Simulation summary

DFT (PBEsol) predicts that Ba2SrMgSe2S2 (P2/m) (SL with (m, n) = (2, 2)) has an electron effective mass of 0.42 m_e.

DFT (PBEsol) predicts that PtRhIn4 (Pmmn) (SL with (m, n) = (2, 2)) (remark: doubtful: the k-mesh, or the interpolation on it, may be too coarse) has a density of states within about 0.4 eV of the Fermi level of 0.426 states/eV per atom.

DFT (r2SCAN) gives ScTiAu2 (Pmm2) (SL with (m, n) = (3, 3)) a magnetic moment of 0.3 μB/atom.

hybrid DFT (HSE06) predicts that a sheet of PbAt2 (two layers, parallel, At over Pb) has a calculated band gap of 2.5 eV.

rev-vdW-DF2 gives NbSe2 (P63mc) a density of states within about 0.4 eV of the Fermi level of 0.541 states/eV per atom.

DFT (r2SCAN) gives La2ZnCdSi2 (Pc) (SL with (m, n) = (2, 2)) a volume of 24 Å³/atom.

hybrid DFT (HSE06) gives Ni2Ga2Al (P-3m1) a volume of 14 Å³/atom.

TPSS gives B1 MgTe an onset of strong absorption (10 per μm) of 2.637 eV, a reflectance at 589 nm of 30.17 %, a refractive index at 589 nm of 3.438, an extinction coefficient at 589 nm of 0.000, a refractive index at 193 nm of 1.343 and an extinction coefficient at 193 nm of 2.696.

hybrid DFT (HSE06) predicts that Ca2MgH6 (P-3m1) has a volume of 10 Å³/atom.

DFT (r2SCAN) predicts that Cr10SnGe (Cmmm) (1 + 1 superlattice) has a density of states within about 0.4 eV of the Fermi level of 0.618 states/eV per atom.

DFT (PBEsol) gives CdInSbSe (R3m) a calculated band gap of 0.0 eV.

DFT (PBEsol) gives MnCoFe2Al8 (P4/mmm) (SL with (m, n) = (1, 1)) a bulk modulus of 153 GPa.

PET-OMat-S (machine-learned potential) gives CuInTe2 (Pmn21) a shear modulus (Hill average) of 15.35 GPa, a Young's modulus (Hill average) of 40.81 GPa, a Poisson's ratio (Hill average) of 0.329, a longitudinal speed of sound in a polycrystal of 3.239 km/s, a transverse speed of sound in a polycrystal of 1.633 km/s and an elastic Debye temperature of 173.0 K. Experiment gives CuInTe2 (I-42d) a longitudinal speed of sound of 3.52 km/s (at room temperature, by ultrasonic pulse-echo, on a polycrystal) and a transverse speed of sound of 1.85 km/s (at room temperature, by ultrasonic pulse-echo, on a polycrystal). Experiment gives CuInTe2 (chalcopyrite, I-42d) a Young's modulus of 64 GPa (ultrasound) and a Debye temperature of 191 K (calorimetric, 0 K value, low-temperature specific heat). Experiment gives CuInTe2 (I-42d) a Poisson's ratio of 0.313.

SOGGA gives Nb2SeS (Pmm2) (SL with (m, n) = (4, 4)) a formation energy of -0.9 eV/atom.

HSEsol predicts that V3Mo3Sn2 (R-3) (SL with (m, n) = (2, 2)) has a density of states within about 0.4 eV of the Fermi level of 0.398 states/eV per atom.

MS-PBEl predicts that CaPd2GeSi (P4/nmm) has a calculated band gap of 0.0 eV.

DFT (r2SCAN) gives Co4LiGaGe2 (P4/mmm) (SL with (m, n) = (1, 1)) a density of states within about 0.4 eV of the Fermi level of 0.575 states/eV per atom.

rev-vdW-DF2 predicts that Sn2SeS (P-1) (SL with (m, n) = (2, 2)) (remark: doubtful) has a hole mass (harmonic mean over directions) of 0.127 m_e.

hybrid DFT (HSE06) predicts that Zr2GaC (R3m) (remark: doubtful: it includes the strain energy of another functional's geometry) has a formation energy of -0.8 eV/atom.

DFT (PBEsol) gives PtMn4 (I4/m) (remark: not the ground state; doubtful) a density of states within about 0.4 eV of the Fermi level of 1.459 states/eV per atom.

DFT (PBEsol) gives WCo5 (Cmmm) (remark: doubtful) a magnetic moment of 0.6 μB/atom.

PBEsol+DMFT predicts that CrFeCoRu (I-4m2) (1 + 1 superlattice) has a largest lasting moment of a d shell in the paramagnet of 0.836 μB, a largest instantaneous moment of a d shell of 2.053 μB and a mass enhancement of the quasiparticles of 1.712.

WC predicts that Hg3ZnSeSTe2 (P3m1) (SL with (m, n) = (1, 1)) has a volume of 29 Å³/atom.

DFT (r2SCAN) gives ZrSnSi2O8 (P2/c) (2 + 2 superlattice) a density of 5.559 g/cm³, a mean distance to the nearest neighbour of 1.730 Å, a lattice constant a of 4.707 Å, a lattice constant b of 10.63 Å, a lattice constant c of 4.706 Å and a β of the conventional cell of 90.03 °.